Calculations on LuTaO4 (lutetium tantalate) (space group P-4m2) with SevenNet-0 (machine-learned potential) yield a ΔHf of -3.1 eV/atom.
Calculations on LiCsH4SO5 (space group Cm) (-1.5% biaxial strain parallel to (001)) with DFT (PBE) (remark: without LO-TO splitting) yield a highest-frequency Γ mode without LO–TO splitting of 3304 1/cm.
With PBE+D3(BJ), we obtain for rock-salt cadmium sulfide an energy relative to wurtzite of 54.07 meV per atom.
Calculations on cubic lutetium dihydride with WC yield a density of states within about 0.2 eV of the Fermi energy of 0.193 states/eV per atom, an average vF of 7.167 10⁵ m/s, a Drude plasma energy ħω_p averaged over directions of 5.116 eV and a mean ρ0 × λ over crystal directions of 13.77 10⁻¹⁶ Ω m².
Calculations on LuN (lutetium nitride) (space group Fm-3m) (-0.8% biaxial strain parallel to (001)) with DFT (PBEsol) yield a lowest zone-center optical phonon frequency (negative if imaginary) of 187.5 1/cm.
With PET-OMat-S (machine-learned potential), we obtain for CuKH3 (space group Pm-3m) a bulk modulus of 56 GPa.
With HSE06@PBE, we obtain for GaInN2 (space group P-4m2) a computed E_gap of 1.3 eV. When In0.5Ga0.5N (alloy, wurtzite, P63mc) is measured, the band gap is 1.75 eV (film, 295 K, optical absorption).
Calculations on δ′-LiAl3 (space group Pm-3m) with r2SCAN meta-GGA yield a V/N of 16 Å3/atom.
With optB86b-vdW, we obtain for HfVSe4 (space group C2/m) a density of states within about 0.2 eV of the Fermi energy of 0.509 states/eV per atom, a degree of spin polarisation around EF of 69.19 % and a largest atomic spin magnetic moment of 1.181 μB.
Calculations on Ni7Co2Fe3 (space group P-4m2) (+2.4% (001) biaxial strain, out-of-plane dimension fixed) with PW91 yield a density of states within about 0.4 eV of the Fermi energy of 0.764 states/eV per atom, a degree of spin polarisation around EF of -56.40 % and a largest atomic spin magnetic moment of 2.915 μB.
Calculations on InAs (indium arsenide) (space group P6_3mc) (cell parameters taken from InSb) with PET-OMAD-S (machine-learned potential) yield a lowest zone-center optical phonon frequency (negative if imaginary) of 48.51 1/cm.
With DFT-LDA, we obtain for Zn2CaN2 (space group P-3m1) (cell parameters taken from SrZn2N2) (remark: doubtful: the gap is so narrow that the bands may be inverted) an electron band mass of 0.05 m0.
Calculations on HgPbS2 (space group R3m) with r2SCAN+D3(BJ) yield a V/N of 23 Å3/atom.
Calculations on SnMg (space group Fm-3m) with DFT (PBEsol) (remark: doubtful: the cell is unstable against strain in DFT) yield an elastic stiffness coefficient c11 of 100.7 GPa, an elastic stiffness coefficient c12 of 14.06 GPa and an elastic stiffness coefficient c44 of -16.11 GPa.
With DFT (PBE), we obtain for MoSiC2 (space group R3m) (+2.4% biaxial strain parallel to (10-10)) a c-axis lattice parameter of 17.17 Å, a ρ of 5.076 g/cm^3, a mean NN distance of 1.953 Å, a minimum first-shell coordination distance d_min of C of 1.878 Å, a longest C bond length in the first coordination shell of 2.046 Å and an εzz (z normal to the (10-10) plane) of -1.547 %.
With Stillinger-Weber (force field), we obtain for Hg2CdTe3 (space group Imm2) a Voigt–Reuss–Hill shear modulus of 16.13 GPa, a VRH Young's modulus of 42.94 GPa, an isotropic Poisson ratio (VRH) of 0.331, a speed of sound (longitudinal, polycrystalline) of 2.951 km/s, a polycrystalline shear wave velocity of 1.482 km/s and a Debye temperature derived from elastic moduli of 153.1 K.
Calculations on FeAsI (space group Pmn2_1) with r2SCAN meta-GGA yield a lowest zone-center optical phonon frequency (negative if imaginary) of 103.5 1/cm.
With DFT (PBEsol), we obtain for Nb3Ta2Ti3C4 (space group P3m1) (+2.4% biaxial strain parallel to (0001)) a density of states within about 0.4 eV of the Fermi energy of 0.745 states/eV per atom, a strain energy Es of 22.38 meV per atom and a mean in-plane stress (negative in compression) of 10.60 GPa.
With MACE-MPA-0 (machine-learned potential), we obtain for Si3GeSn2 (space group Imm2) (+1% biaxial strain parallel to (001)) a V/N of 25 Å3/atom.
Calculations on 6H-silicon carbide (initial space group P63mc, form 1) with DFT-LDA yield an energy relative to the Imm2 phase of -663.4 meV per atom.
Calculations on MgGeO3 (magnesium metagermanate) (space group R32) (+2.4% (0001) biaxial strain, out-of-plane dimension fixed) with DFT (PBEsol) yield an electron band mass of 0.28 m0.
With DFT (PBE), we obtain for LuNiFeO4 (space group R3m) (+3.6% biaxial strain in the (0001) plane) an εzz (z normal to the (0001) plane) of -3.911 %.
Calculations on SnO2 (tin dioxide) (space group P3_121) with PET-OMAD-S (machine-learned potential) yield an energy relative to the P6222 phase of -102.8 meV per atom.
With DFT (PBEsol), we obtain for GaMnNi2 (space group I4/mmm) (uniaxially strained by +3% along [100], zero transverse strain) a magnetic moment of 1.0 μ_B/atom. As measured, unstrained GaMnNi2 (Fm-3m) has a saturation moment per atom of 1.04 μB.
With DFT (PBEsol), we obtain for Ru4RhCo3 (space group Pmm2) (-2% biaxial strain in the (001) plane) (remark: doubtful) a magnetic moment of 0.2 μ_B/atom.
Calculations on FeF2 (iron(II) fluoride) (space group P4_2/mnm) with AM05 (remark: not the ground state) yield a V/N of 12 Å3/atom. When it is measured, the volume is 12.17 Å³/atom (diffraction).
With DFT (PBE), we obtain for Nb (niobium) (-1.5% biaxial strain parallel to (001)) a density of states within about 0.2 eV of the Fermi energy of 1.513 states/eV per atom, an average vF of 5.556 10⁵ m/s, a strain energy Es of 6.345 meV per atom and a mean in-plane stress (negative in compression) of -3.719 GPa.
Calculations on Mo2Co (space group Fm-3m) (at 6 GPa) with DFT-LDA yield a computed E_gap of 0.0 eV.
Calculations on Sc2Y2La2O9 (space group P3m1) with DFT (PBE) yield a ΔHf of -3.4 eV/atom.
Calculations on MnTa4P (space group P4/mcc) with DFT (PBE) yield a magnetic moment of 0.0 μ_B/atom.
With PBE0, we obtain for SnSiC2 (space group P3m1) a computed Eg^dir of 3.732 eV.
With PET-OMat-S (machine-learned potential), we obtain for Mo2TaCN2 (space group Cm) (-1.6% biaxial strain parallel to (100)) a V/N of 10 Å3/atom.